{"compound": "Ge2 Hf6 Ni1", "space_group": "P-62m, No. 189", "system": "[0001] axis strained uniaxially by -1%", "method": "PET-OMAD-S (machine-learned potential)", "cell volume per atom [Å³/atom]": 19}
{"compound": "MoP", "space_group": "P-6m2", "system": "+1.5% biaxial strain in the (0001) plane", "method": "optB88-vdW", "cell volume per atom [Å³/atom]": 15, "measured": "unstrained MoP (P-6m2): volume = 14.35 Å³/atom (diffraction)"}